DFT results

φ-AgIn<sub>2</sub> / SevenNet-l3i5 (machine-learned potential) / mean atomic volume 23.5 Å³ per atom; vs experiment: volume = 22.17 Å³/atom (diffraction)
CaAgGe (P6<sub>3</sub>/mmc) / MACE-MPA-0 (machine-learned potential) / E<sub>f</sub> -0.44 eV atom⁻¹
HfTiNi4 (F-43m) / HSE06 hybrid DFT / DOS within ~0.4 eV of E<sub>F</sub> 0.588 states/eV per atom
BaSbBiO<sub>6</sub> (P312) / r2SCAN+D3(BJ)-ATM (remark: without LO-TO splitting) / maximum zone-center phonon frequency (no LO-TO splitting) 643 cm^-1
Li<sub>2</sub>TiF<sub>6</sub> (P-31m) / rev-vdW-DF2 / mean atomic volume 10.4 Å³ per atom; vs experiment: Li2TiF6 (P42/mnm): volume = 10.64 Å³/atom (diffraction)
NiPd (R-3m) / PBEsol+DMFT / largest paramagnetic-state d-shell local moment at long times 0.625 μ_B / max. d-shell μ<sub>inst</sub> 1.069 μ_B / QP mass enhancement 2.861
Mg3Cu3In (R-3m), on the lattice of Mg3Rh3In / HISS (remark: doubtful) / DOS within ~0.2 eV of E<sub>F</sub> 0.293 states/eV per atom
ordered ScP<sub>0.25</sub>As<sub>0.75</sub> (Cmmm), uniaxial strain ε = -3% along [010] / DFT (PBEsol) / mean atomic volume 18.9 Å³ per atom
V4NbGe4 (I4/m) / PET-OMat-S (machine-learned potential) / mean atomic volume 15.6 Å³ per atom
Li2TeIBr5 (Cm) / ωB97X / calculated bandgap 6.67 eV
Ba<sub>2</sub>AuO<sub>2</sub>F (R-3m) / DFT (PBEsol) / mean atomic volume 21.9 Å³ per atom
BAs (R-3m), keeping the BP lattice / DFT (PBEsol) / calculated bandgap 0.21 eV; vs experiment: unstrained BAs (cubic (zinc blende), F-43m): band gap = 1.82 eV (single crystal, 300 K, UV-visible absorption)
SrCaLa4C2Sn2 (I4/mmm) / LDA (VWN) / DOS within ~0.4 eV of E<sub>F</sub> 0.375 states/eV per atom
BeO (I4/m), +1.5% (001) biaxial strain / r2SCAN meta-GGA (remark: without LO-TO splitting) / maximum zone-center phonon frequency (no LO-TO splitting) 1028 cm^-1; vs experiment: unstrained BeO (bromellite, P63mc): highest zone-centre phonon = 1097 cm⁻¹ (Raman)
ordered Al<sub>0.75</sub>Ga<sub>0.25</sub>Sb<sub>0.75</sub>P<sub>0.25</sub> (R3m) / optB88-vdW / shear modulus (VRH average) 33.03 GPa / VRH Young's modulus 82.26 GPa / highest Γ-point phonon frequency of the simulation cell 355.0 cm^-1 / energy of mixing ΔE<sub>mix</sub> (reference states: Ga<sub>4</sub>Sb<sub>3</sub>P and Al<sub>4</sub>Sb<sub>3</sub>P, both in space group P-43m) 1.578 meV atom⁻¹ / Poisson's ratio (Hill) 0.245 / empirical Vickers hardness estimate 4.988 GPa
HfGeO<sub>4</sub> (I4<sub>1</sub>/amd) / r2SCAN meta-GGA / mass per unit volume 7.569 g/cc / mean nearest-neighbour distance 1.804 Å / a 6.647 Å / lattice constant c 6.258 Å / average of the 4 shortest interatomic distances from the Ge site 1.745 Å
Hf<sub>3</sub>Au<sub>6</sub>Zn<sub>2</sub>Ga (Immm), keeping the Hf<sub>3</sub>Rh<sub>6</sub>Zn<sub>2</sub>Ga lattice / MACE-MPA-0 (machine-learned potential) / frequency of the lowest Γ-point optical mode (negative values denote imaginary frequencies) -28.83 cm^-1
LiCuInAlTe<sub>4</sub> (I-4), uniaxial strain ε = +3% along [110] / DFT (PBEsol) / mean atomic volume 29.6 Å³ per atom
FeAuNi (I4mm) / DFT (PBEsol) / E<sub>f</sub> 0.09 eV atom⁻¹
La2NbVO8 (I-4m2) / PBEsol+U (remark: doubtful) / hole eff. mass (directional harmonic avg.) 4.445 mₑ
PbHgSSe (P3m1) / r2SCAN meta-GGA (remark: doubtful) / electron effective mass m* 0.26 mₑ
MoNi2 (Fd-3m), on the lattice of NbNi2 / r2SCAN meta-GGA / DOS within ~0.2 eV of E<sub>F</sub> 1.222 states/eV per atom / spin polarization P close to the Fermi level -19.00 % / maximum atom-resolved spin moment 0.667 μ_B
Au<sub>4</sub>Cd<sub>2</sub>Sn<sub>3</sub>BiSb<sub>2</sub> (I-42m) / DFT-LDA (remark: doubtful) / DOS within ~0.4 eV of E<sub>F</sub> 0.362 states/eV per atom
LaCoSi<sub>2</sub> (Cmcm) / r2SCAN meta-GGA / frequency of the lowest Γ-point optical mode (negative values denote imaginary frequencies) 107.5 cm^-1
MgPtIn (F-43m) / LAK / mean atomic volume 21.9 Å³ per atom
MnAgAu<sub>2</sub>S<sub>4</sub> (I-42m) / MACE-MPA-0 (machine-learned potential) / highest Γ-point phonon frequency of the simulation cell 306.6 cm^-1
BaSrZnTeO<sub>6</sub> (F-43m) / LDA+U / electron effective mass m* 0.24 mₑ
Be<sub>3</sub>Zn<sub>2</sub>SeTe<sub>4</sub> (R3m), uniaxial strain ε = -0.75% along [11-20] / DFT (PBEsol) / mean atomic volume 23.1 Å³ per atom
Ca<sub>4</sub>CdCuO<sub>6</sub> (C2/m) / WC (remark: doubtful: the cell and its end members may not have kept one structure) / energy of mixing ΔE<sub>mix</sub> (reference states: Ca<sub>2</sub>CuO<sub>3</sub> and Ca<sub>2</sub>CdO<sub>3</sub>, both in space group Immm) 20.07 meV atom⁻¹
Pb3O4 (Pbam), -0.75% biaxial strain in the (100) plane / DFT (PBEsol) / mean atomic volume 16.4 Å³ per atom; vs experiment: unstrained Pb3O4 (P42/mbc): volume = 18.20 Å³/atom (293 K, diffraction)
Sr<sub>2</sub>CoZnO<sub>2</sub>Se<sub>2</sub> (P3m1) / HLE17 (remark: not the ground state) / maximum atom-resolved spin moment 2.431 μ_B
Ti2PtNiGe2 (R3m), +1% uniaxial strain along [0001] / SevenNet-l3i5 (machine-learned potential) / mean atomic volume 16.4 Å³ per atom